First-principles data

1. kagome-staircase Mn₃V₂O₈: r2SCAN max. atomic spin moment ms 4.460 Bohr magnetons [observed: ordered moment 4 μB (for Mn, 3.04 K, neutron powder diffraction)]
2. PbZnCdSn₂S₅ (space group I4mm): PET-OMAD-S (machine-learned potential) (remark: without LO-TO splitting) highest phonon wavenumber at q = 0 (without LO–TO splitting) 322 cm-1
3. hcp Sc: LDA volume per atom 22.9 Å³ per atom [observed: volume 24.97 Å³/atom (diffraction)]
4. SrTe₂ (space group I4/mcm): PBEsol volume per atom 33.5 Å³ per atom
5. SnGe₂C (space group P3m1): r2SCAN+rVV10 volume per atom 19.2 Å³ per atom
6. Ti₂HfCN₂ (space group Imm2): PBEsol volume per atom 10.3 Å³ per atom
7. Ti₅Cr₂N₇ (space group C2/m), C2/m configuration, 38% heteroatomic pairs: r2SCAN (remark: doubtful: it includes the strain energy of another functional's geometry) formation energy from the elements -1.59 eV per atom
8. Mg₂OS (space group P6̄m2), under 10 GPa: PET-OMat-S (machine-learned potential) volume per atom 12.7 Å³ per atom
9. InBiS2 (space group P-6m2): PET-MAD-S 1.6 (machine-learned potential) minimum optical phonon frequency ω_min at the Γ point (imaginary modes negative) -59.74 cm-1
10. NaVS₂ (space group P3̄m1): r2SCAN (remark: doubtful: the gap is so narrow that the bands may be crossed or inverted) calculated VBM–CBM gap 0.10 eV
11. Sb₅Al₃P₄As₄ (space group P1): PBEsol isotropic shear modulus μ (Hill approximation) 15.20 GPa, VRH Young's modulus 36.94 GPa, ν_VRH 0.215, polycrystalline P-wave velocity 2.969 km/s, transverse sound velocity vt of the polycrystalline aggregate 1.789 km/s, Debye temperature from elastic constants 203.3 K
12. ordered SrHf₀.₅Zr₀.₅O₃ (space group C2/m): MS2 average electron effective mass 0.60 m_0
13. HfSSe, free-standing 2D crystal: PBEsol E_vac − E_CBM 5.04 eV
14. ordered WSe₀.₇₅Te₁.₂₅ (space group P3m1): r2SCAN+rVV10 (remark: doubtful: it includes the strain energy of another functional's geometry) formation energy from the elements -0.24 eV per atom
15. SrTlCr₂F₁₁ (space group I4/m): r2SCAN net magnetization 0.40 μB per atom
16. ordered Bi₂Se₀.₅S₂.₅ (space group P2₁/m): vdW-DF-cx (remark: doubtful) harmonic average of the effective mass of holes over crystal directions 0.652 m_0
17. WSSe, sheet, +1.6% biaxial strain in its plane: HSE06@PBE calculated smallest valence-to-conduction band gap at the same k-point 1.960 eV
18. AgNbWO₆ (space group R3): PBE0@PBE calculated VBM–CBM gap 4.48 eV
19. SnGe₂O₆ (space group C2): PET-OMat-S (machine-learned potential) volume per atom 15.6 Å³ per atom
20. NaLiBa2P2 (space group P-62m): PBEsol average electron effective mass 0.30 m_0
21. monoclinic Cr₃Se₄ (space group C2/m), ε_[010] = -2%, uniaxial: MS2 volume per atom 19.4 Å³ per atom
22. SrBa₂F₆ (space group P3̄m1), sheared by +1.12% between the [0001] and [112̄0] axes: PBEsol calculated VBM–CBM gap 6.71 eV
23. VNbO₄ (space group Cmmm): PBEsol density of states N(E) averaged over approximately EF ± 0.2 eV 0.570 states/eV per atom, spin polarization near EF 82.65 %, max. atomic spin moment ms 1.192 Bohr magnetons
24. MgZn₅O₆ (space group Cm), (001) plane strained biaxially by -1.2%: rigid-ion Morse (force field) volume per atom 11.6 Å³ per atom